## ordered CuIn₀.₅Ga₀.₅O₂ [P2/m]
PET-OMAD-S (machine-learned potential) results
remark: without LO-TO splitting
top optical phonon: 674 cm-1

## SnO [Pmn21], +3.6% shear strain between [100] and [001]
rVV10 results
remark: without LO-TO splitting
top optical phonon: 459 cm-1

## Nb₃IrNi₂ [P4/mmm]
PBEsol results
remark: without LO-TO splitting
top optical phonon: 233 cm-1

## V₂WSi₂ [P4/mbm]
MACE-MPA-0 (machine-learned potential) results
remark: without LO-TO splitting
top optical phonon: 477 cm-1

## BaZn₂SnGe [Imm2]
PBEsol results
remark: without LO-TO splitting
top optical phonon: 201 cm-1

## In₂B₃P₄As [R3m]
PET-MAD-S 1.6 (machine-learned potential) results
remark: without LO-TO splitting
top optical phonon: 740 cm-1

## CaZn₂Al₂ [P4/mmm]
MACE-MPA-0 (machine-learned potential) results
remark: without LO-TO splitting
top optical phonon: 251 cm-1

## ordered In₀.₅Ga₀.₅Se₀.₅Te₀.₅ [P3m1], -1% isotropic strain within the (0001) plane
MACE-MPA-0+D3(BJ) (machine-learned potential) results
remark: without LO-TO splitting
top optical phonon: 247 cm-1

## ScCd₃AlO₆ [R3m], P = 4 GPa
HSE06 results
remark: without LO-TO splitting
top optical phonon: 747 cm-1

## baddeleyite-type HfO₂, shear strain of +3.38% between the [001] and [010] directions
r²SCAN results
remark: without LO-TO splitting
top optical phonon: 774 cm-1
experiment: unstrained HfO2 (P21/c): highest zone-centre phonon 773 cm⁻¹ (Raman scattering)

## ordered Mg₀.₅Zn₀.₅S₀.₂₅Te₀.₇₅ [Pmm2]
r2SCAN+D4 results
remark: without LO-TO splitting
top optical phonon: 345 cm-1

## ordered In₀.₂Ga₀.₈P₀.₄As₀.₆ [R3m], -1.2% isotropic strain within the (0001) plane
r²SCAN results
remark: without LO-TO splitting
top optical phonon: 379 cm-1

## Co [R3̄m]
PBEsol results
remark: without LO-TO splitting
top optical phonon: 287 cm-1

## Sc2TiZn [P4/mmm]
MACE-MPA-0 (machine-learned potential) results
remark: without LO-TO splitting
top optical phonon: 205 cm-1

## epsilon-Ti₂N
PBEsol results
remark: without LO-TO splitting
top optical phonon: 658 cm-1

## NbAs₂ [C2/m], +1.5% isotropic strain within the (001) plane
optPBE-vdW results
remark: without LO-TO splitting
top optical phonon: 268 cm-1
experiment: unstrained NbAs2 (monoclinic, C2/m): highest zone-centre phonon 300 cm⁻¹ (single crystal, 10 K, polarized Raman scattering)

## BiSbAlS₄Br [Cm], -0.8% isotropic strain within the (001) plane
HSE06+D3(BJ) results
remark: without LO-TO splitting
top optical phonon: 374 cm-1

## YLu₃Sb₂Se₂ [Cm], with the lattice vectors of YLu₃Sb₂Te₂
r²SCAN results
remark: without LO-TO splitting
top optical phonon: 151 cm-1

## MgSc2CSb [P4/mmm]
r²SCAN results
remark: without LO-TO splitting
top optical phonon: 593 cm-1

## Al₅N₂P₂As [R3m], under uniaxial strain of -3% in the [11̄00] direction, other dimensions fixed
PET-OMat-S (machine-learned potential) results
remark: without LO-TO splitting
top optical phonon: 702 cm-1

## MnCoTe [F4̄3m], uniaxial strain ε = +1.5% along [111]
r²SCAN results
remark: without LO-TO splitting
top optical phonon: 240 cm-1

## VTi₂SiC₄ [P3m1]
PET-OMat-S (machine-learned potential) results
remark: without LO-TO splitting
top optical phonon: 764 cm-1

## β-MoGe₂ [I4/mmm], shear strain of +3% between the [001] and [100] directions
HSE12 results
remark: without LO-TO splitting
top optical phonon: 285 cm-1

## base-centered orthorhombic (BCO) NiTi
LDA results
remark: without LO-TO splitting
top optical phonon: 265 cm-1

## Sr₆HfO₈ [Fm3̄m]
r²SCAN results
remark: without LO-TO splitting
top optical phonon: 581 cm-1

## Sr₂PtH₄ [I4/mmm], (001) biaxial strain, ε∥ = +2%, ε⊥ = 0
HSE06 results
remark: without LO-TO splitting
top optical phonon: 2049 cm-1

## Al₃B₂NAs₄ [R3m], with the lattice vectors of Ga₃B₂NAs₄
r²SCAN results
remark: without LO-TO splitting
top optical phonon: 694 cm-1

## Pb₄CdTe₅ [Immm]
PBEsol results
remark: without LO-TO splitting
top optical phonon: 117 cm-1

## Ba₂Au₂Sn [Immm], +1.5% isotropic strain within the (100) plane
PBEsol results
remark: without LO-TO splitting
top optical phonon: 102 cm-1

## BaN₂ [C2/c]
r²SCAN results
remark: without LO-TO splitting
top optical phonon: 1610 cm-1

## CaCu2Sn [R-3m]
HSE06 results
remark: without LO-TO splitting
top optical phonon: 202 cm-1

## RhPt₃Zn₄ [P4/mmm], shear strain of +3% between the [100] and [001] directions
r²SCAN results
remark: without LO-TO splitting
top optical phonon: 236 cm-1